First-principles data

formula	symmetry	system	functional	result	observed
SmNi2P2	Fmmm	-	PET-OMat-S (machine-learned potential)	formation energy -1.02 eV/atom	-
Cu5Ge (copper germanide)	R32	+0.8% (0001) biaxial strain	SevenNet-0 (machine-learned potential)	lowest optical phonon at the zone centre (negative if imaginary) 79.34 cm⁻¹	-
Ge2Si4W3	C222	-	r2SCAN meta-GGA	volume 13.9 Å³/atom	-
cadmium carbodiimide	R-3m	-	r2SCAN meta-GGA	volume 13.2 Å³/atom	volume 13.10 Å³/atom (diffraction)
Ag2GeMgS4	I-42m	-	TM	hole mass (harmonic mean over directions) 0.491 m_e	-
Ni-Cu-Zn-Al compound NiCuZnAl	F-43m	lattice fixed to that of PdCuZnAl	mBEEF	magnetic moment 0.00 μB/atom	-
Ti3Mg2	R-3m	-0.8% biaxial strain in the (0001) plane	PBEsol+DMFT	largest lasting moment of a d shell in the paramagnet 0.656 μB; largest instantaneous moment of a d shell 1.846 μB; mass enhancement of the quasiparticles 1.491	-
O12SbY6	R-3	-	DFT (PBEsol)	density of states within about 0.4 eV of the Fermi level 0.549 states/eV per atom; shear modulus (Hill average) 65.06 GPa; Young's modulus (Hill average) 171.5 GPa; elastic constant C11 250.6 GPa; elastic constant C12 126.2 GPa; elastic constant C13 97.02 GPa	-